Simulation summary

r2SCAN meta-GGA run on Ca2RhH6 in Fm-3m finished: energy of formation = -0.65 eV per atom
r2SCAN meta-GGA run on La2MgRu3 in R-3m finished: volume = 20.0 Å³ per atom
DFT (PBEsol) run on rock-salt ThGe finished: logarithmic mean energy of the phonons that couple = 14.0 meV, product of λ and the phonons' mean square energy = 24 meV²
r2SCAN+rVV10 run on KTa3S6 in P-62m finished: volume = 23.2 Å³ per atom
r2SCAN+rVV10 run on BaTeI in P2_1/c finished: volume = 39.3 Å³ per atom
r2SCAN meta-GGA run on SrCa3SnS5 in P1 finished: energy of formation = -2.03 eV per atom
anisotropic Eliashberg theory in PBEsol run on In3Pb in R-3m finished: superconducting temperature by anisotropic Eliashberg theory = 4.4 K
r2SCAN meta-GGA run on ZrNiSi3 in Cmmm finished: resistivity at 300 K = 35.5 μΩ cm
HSE06 hybrid DFT run on KInSbH in P3m1 finished: calculated least direct gap = 1.37 eV
PBE0 run on BP in R3m finished: energy of formation = -0.49 eV per atom [expt.: BP (F-43m): formation enthalpy = -115 kJ/mol (give or take 0.024, from β-rhombohedral boron and white phosphorus, at 298 K, by fluorine combustion calorimetry)]
DD-RSH-CAM with spin-orbit coupling run on Suzuki-type Li6MgBr8 in Fm-3m finished: calculated excess of the least direct gap over the band gap by DD-RSH-CAM = 0.00 eV
r2SCAN meta-GGA run on Sr3Ca2SnS6 in P1 finished: density = 3.51 g/cm³, energy above competing phases = 33 meV/atom, cohesive energy = 4.65 eV/atom
r2SCAN+rVV10 run on LiCa2ScSe4 in Cmmm finished: volume = 23.6 Å³ per atom
r2SCAN meta-GGA run on MgNiGa2 in Cmcm finished: root-mean-square Fermi velocity = 7.82 10⁵ m/s, ratio of the middle to the lowest plasma frequency = 1.4
HSE06 hybrid DFT run on ReAsTe in Pmn2_1 finished: calculated band gap = 0.26 eV
HSE06 hybrid DFT run on Ga4SbAs2P in I-42m finished: net moment = 0.00 μB per atom
r2SCAN meta-GGA run on Li2IrPd in R-3m finished: energy of formation = -0.32 eV per atom
r2SCAN meta-GGA run on MoAlSi in P3_212 finished: net moment = 0.00 μB per atom
r2SCAN meta-GGA run on sodium tetrahydrogallate in I4_1/a finished: density = 2.29 g/cm³, energy above competing phases = 9 meV/atom, cohesive energy = 2.37 eV/atom
HSE06 hybrid DFT run on CuCdAsSe4 in I-4 finished: calculated band gap = 1.16 eV
r2SCAN meta-GGA run on tetragonal lead(II) tungstate finished: density-of-states mass of the electrons = 4.54 mₑ, electron mass in the lightest direction = 0.78 mₑ, electron mass in the heaviest direction = 17.21 mₑ, electrons' distance to the next band at their edge = 0.58 eV, density-of-states mass of the holes = 4.87 mₑ, hole mass in the lightest direction = 1.31 mₑ
r2SCAN+rVV10 run on Ba2CaWO6 in I4/m finished: net moment = 0.00 μB per atom
DFT (PBE) run on CaRhAs in P213 finished: density = 5.50 g/cm³, energy above competing phases = 30 meV/atom, cohesive energy = 4.37 eV/atom, states at Fermi level = 0.24 per eV per atom
r2SCAN meta-GGA run on V3Sn in Cmcm finished: volume = 15.5 Å³ per atom [expt.: V3Sn (Pm-3n): volume = 14.99 Å³/atom (diffraction)]
PBEsol, with the gap widened to HSE06's run on ZnBe2S3 in Imm2, carriers: holes finished: electronic permittivity with the gap widened to HSE06's = 5.0, static permittivity with the gap widened to HSE06's = 7.6
r2SCAN meta-GGA run on YMgPd2 in Fm-3m finished: calculated band gap = 0.00 eV
r2SCAN+D3 run on BaIrN in P4/mmm finished: net moment = 0.00 μB per atom
r2SCAN+U run on In3Cr5O12 in I2_13 finished: energy of formation = -2.15 eV per atom
PBE0 run on α-quartz SiO2 in P3221 finished: calculated least direct gap = 8.78 eV, density = 2.54 g/cm³ [expt.: density = 2.65 g/cm³ (β-quartz (low-temperature form, trigonal), 293 K); SiO2 (P42/mnm): optical gap = 8.75 eV (single crystal, 290 K, optical absorption threshold)]
DFT (PBEsol) run on YSn in Cmcm finished: resistivity at 300 K of a square wire 8 nm wide = 22.3 μΩ cm
r2SCAN meta-GGA run on Li2MgBi in F-43m finished: energy of formation = -0.30 eV per atom
DD-r2SCANH with spin-orbit coupling run on Ba2HfZrO6 in P4/mmm finished: calculated band gap = 5.75 eV